| Crystal | Space group | Method | Remark | Result | observed |
|---|---|---|---|---|---|
| PdFe₃ | #65 | DFT (PBEsol) | - | volume 12 Å³ per atom | PdFe3 (Pm-3m): volume 13.91 Å³/atom (diffraction) |
| Cd3Zn5S6Te2 | P3m1 | r2SCAN meta-GGA | - | hole mass (harmonic mean over directions) 0.332 m_e | - |
| ZrLa₄N₅ | #87 | PET-OMAD-S (machine-learned potential) | without LO-TO splitting | highest zone-center phonon 476 cm⁻¹ | - |
| Na₂CN₂ | #12 | DFT-LDA | - | volume 12 Å³ per atom | - |
| Ni₄PdCo₂Pt | #115 | DFT-LDA | - | magnetic moment 0.8 μB per atom | - |
| AlNi₂Mn | #123 | DFT-LDA | - | density of states within about 0.2 eV of the Fermi level 0.642 states/eV per atom; mean Fermi velocity 2.846 10⁵ m/s; spin polarisation near the Fermi level -41.77 %; largest spin moment on one atom 3.102 μB | - |
| MnCaF₆ | #225 | OFR2 | - | magnetic moment 0.4 μB per atom | - |
| BiGaRh₂Nb₂ | #122 | DFT-LDA | - | calculated band gap 0.4 eV | - |